First-principles data

Mg₃CdHfO₆ in #160 by DFT (r2SCAN) -> volume per atom 13.1 Å³/atom
TiNb₇ in #123 by SevenNet-l3i5 (machine-learned potential) -> volume per atom 18.1 Å³/atom
Se₂S in #1, biaxially strained by -3.6% in the (001) plane by HSE06+D3 -> volume per atom 31.0 Å³/atom
rhombohedral BaBiO3 in R-3 by DFT (PBEsol) -> volume per atom 16.4 Å³/atom [experimental value: volume 16.58 Å³/atom (diffraction)]
LiNaAl2Se4 in Amm2 by DFT (PBEsol) -> volume per atom 24.7 Å³/atom
Ga₄N₃P in #160, under 4 GPa pressure by GFN1-xTB (tight binding) -> volume per atom 14.8 Å³/atom
Ag2AlGaO4 in R-3m by hybrid DFT (HSE06) -> volume per atom 11.5 Å³/atom
C4H6Cl10Ge4 in P-1 by SevenNet-l3i5+D3(BJ) (machine-learned potential) -> volume per atom 19.4 Å³/atom
Ni₈Al₂P in #71, +2.4% uniaxial deformation along [100] by MACE-MPA-0 (machine-learned potential) -> volume per atom 11.8 Å³/atom
BaSr₃Pt₄Te₄ in #12, +1% uniaxial deformation along [010] by DFT (r2SCAN) -> volume per atom 27.3 Å³/atom
LuCoGaO₄ in #8, under 6 GPa pressure by hybrid DFT (HSE06) -> volume per atom 11.6 Å³/atom
V4InAlC2 in P-6m2, at 3 GPa by PET-OMat-S (machine-learned potential) -> volume per atom 12.5 Å³/atom
Cr₂Ru in #164 by DFT (PBEsol) (remark: doubtful) -> volume per atom 12.2 Å³/atom
GeSi₆C in #38 by DFT (PBEsol) -> volume per atom 17.6 Å³/atom
Ge₃Sn₂S₃Se₇ in #156 by r2SCAN+rVV10 -> volume per atom 23.3 Å³/atom
HfFeAl₅ in #123, under 5 GPa pressure by BEEF-vdW -> volume per atom 15.5 Å³/atom